Simulation summary

We ran r2SCAN+D4 on LiSr₂CuO₄ (P4/mmm, no. 123) and found that its volume is 13.0 Å³/atom. We ran PBEsol+D3 on CsKPbF₆ (P312, no. 149) and found that its volume is 22.9 Å³/atom. We ran DFT-r2SCAN on Hf4O (Pm-3m) (remark: doubtful) and found that its volume is 18.1 Å³/atom. When CuAlGaO₄ (Imma, no. 74) is calculated with DFT-HSE06, the volume is 9.8 Å³/atom. When FrInO₂ (I-42d, no. 122) is calculated with DFT-r2SCAN, the volume is 21.9 Å³/atom. When Mn₆Zn₂CN (Fm-3m, no. 225) is calculated with DFT-r2SCAN (remark: doubtful: two programs disagree under PBEsol), the volume is 12.6 Å³/atom. When BaHfAs2 (R-3m) is calculated with DFT-PBEsol, the volume is 25.5 Å³/atom. When HfZrCSb (P63mc) is calculated with BEEF-vdW, the volume is 17.8 Å³/atom. When Zn₃CdO₂S₂ (C2, no. 5) (+3% (001) biaxial strain) is calculated with OFR2, the volume is 16.6 Å³/atom. When TiMoWAl (P4mm, no. 99) is calculated with DFT-r2SCAN, the volume is 15.7 Å³/atom. When SnGe (P3m1, no. 156) (+0.75% (11-20) biaxial strain) is calculated with DFT-PBEsol, the volume is 28.9 Å³/atom. When Ba₂La₂AsP (Imma, no. 74) is calculated with PET-OMAD-S (machine-learned potential), the volume is 31.0 Å³/atom. When In₂BP₃ (I-4m2, no. 119) (-3% uniaxial strain parallel to [001]) is calculated with DFT-r2SCAN, the volume is 20.2 Å³/atom. When Ba₂Pb₂As₂O (I4/mmm, no. 139) is calculated with DFT-r2SCAN, the volume is 29.3 Å³/atom. We ran DFT-r2SCAN on NiBi₂ (C2/m, no. 12) and found that its volume is 24.1 Å³/atom. When ZrNbAl₆ (Cmmm, no. 65) is calculated with MACE-MPA-0 (machine-learned potential), the volume is 16.2 Å³/atom. We ran DFT-PBEsol on InAl₂P₃ (I-4m2, no. 119) and found that its volume is 22.0 Å³/atom. When LaC3O6H3 (R3m) is calculated with vdW-DF-C09, the volume is 10.4 Å³/atom. When Ag2TlBiCl6 (R3) (+1% biaxial strain in the (0001) plane) is calculated with vdW-DF3-opt1, the volume is 27.2 Å³/atom. When BaSI (Immm, no. 71) is calculated with DFT-PBEsol, the volume is 37.6 Å³/atom. When alpha′-Ag₃In (-1% uniaxial strain parallel to [111]) is calculated with BEEF-vdW (remark: doubtful: the k-mesh, or the interpolation on it, may be too coarse), the volume is 19.8 Å³/atom. Measurements on unstrained Ag3In (Pm-3m) find a volume of 17.79 Å³/atom (diffraction). When GeBi2Te4 (R-3m) (-1.5% uniaxial strain along [0001]) is calculated with optPBE-vdW, the volume is 33.9 Å³/atom. Measurements on unstrained GeBi2Te4 (R-3m) find a volume of 29.61 Å³/atom (diffraction). When BaZnGe₃ (I4mm, no. 107) is calculated with MACE-MPA-0 (machine-learned potential), the volume is 23.3 Å³/atom. When RbClF (I4/mmm) is calculated with DFT-r2SCAN, the volume is 24.7 Å³/atom.